DFT results

- Fe2Ta (Fd-3m, cubic): GGA-PBEsol D(E) averaged from about 0.2 eV below to about 0.2 eV above E_F 1.375 states/eV per atom, spin polarization ratio near the Fermi energy -14.90 %, G_Hill 113.1 GPa, Young's modulus E in the Hill approximation 285.4 GPa, second-order elastic constant C11 322.3 GPa, second-order elastic constant C12 137.9 GPa; vs expt.: Fe2Ta (P63/mmc): Young's modulus = 282 GPa (nanoindentation)
- MoPt3 (Pm-3m, cubic), (001) plane strained biaxially by +1.5%: LDA D(E) averaged from about 0.2 eV below to about 0.2 eV above E_F 1.560 states/eV per atom, maximum atom-resolved spin moment 0.001 μB
- NaSnTe2 (I4/mcm, tetragonal): optB86b-vdW D(E) averaged from about 0.2 eV below to about 0.2 eV above E_F 0.276 states/eV per atom
- Co5Ni3Pt2 (Amm2, orthorhombic), shear strain of +6.75% between the [010] and [001] directions: HSE D(E) averaged from about 0.2 eV below to about 0.2 eV above E_F 0.298 states/eV per atom, spin polarization ratio near the Fermi energy -31.03 %, maximum atom-resolved spin moment 2.255 μB
- Si3Sn (Fm-3m, cubic): r²SCAN D(E) averaged from about 0.2 eV below to about 0.2 eV above E_F 0.507 states/eV per atom, Fermi velocity averaged over the Fermi surface 13.60 10⁵ m/s
- elemental phosphorus (R-3m, rhombohedral): LDA D(E) averaged from about 0.2 eV below to about 0.2 eV above E_F 0.148 states/eV per atom
- AlMnPb (P4/nmm, tetragonal): LDA D(E) averaged from about 0.2 eV below to about 0.2 eV above E_F 0.736 states/eV per atom, spin polarization ratio near the Fermi energy -64.12 %, maximum atom-resolved spin moment 1.647 μB
- MnTa4 (I4/m, tetragonal): WC D(E) averaged from about 0.2 eV below to about 0.2 eV above E_F 0.857 states/eV per atom
- CoLa6Sn2 (P-62m, hexagonal), +1.5% biaxial strain parallel to (0001), zero out-of-plane strain: v2-sregTM D(E) averaged from about 0.2 eV below to about 0.2 eV above E_F 1.403 states/eV per atom
- Mo3Rh (Pm-3n, cubic), (110) plane strained biaxially by +1.5%: r²SCAN D(E) averaged from about 0.2 eV below to about 0.2 eV above E_F 1.265 states/eV per atom, energy relative to the unstrained structure 8.435 meV per atom, average in-plane stress (tensile positive) 5.903 GPa
- Bi3Se4 (R-3m): PBEsol+SOC D(E) averaged from about 0.2 eV below to about 0.2 eV above E_F 0.368 states/eV per atom
- AgPt4Sb3Sr2 (P-4m2, tetragonal), under uniaxial strain of -4.5% in the [001] direction, other dimensions fixed: SCAN (remark: doubtful) D(E) averaged from about 0.2 eV below to about 0.2 eV above E_F 0.333 states/eV per atom
- BaMg5Ga2 (Immm): rMS-RPBEl D(E) averaged from about 0.2 eV below to about 0.2 eV above E_F 0.398 states/eV per atom
- CaMg2La (Fm-3m): GGA-PBEsol D(E) averaged from about 0.2 eV below to about 0.2 eV above E_F 0.990 states/eV per atom, Fermi velocity averaged over the Fermi surface 3.322 10⁵ m/s
- AgF6RuTl (F-43m, cubic): SOGGA11 (remark: doubtful: the average over energy may be far from the value at the Fermi level itself, and can even change the other way) D(E) averaged from about 0.2 eV below to about 0.2 eV above E_F 0.864 states/eV per atom
- Ni2Zn (Immm, orthorhombic): PBEsol+SOC D(E) averaged from about 0.2 eV below to about 0.2 eV above E_F 1.214 states/eV per atom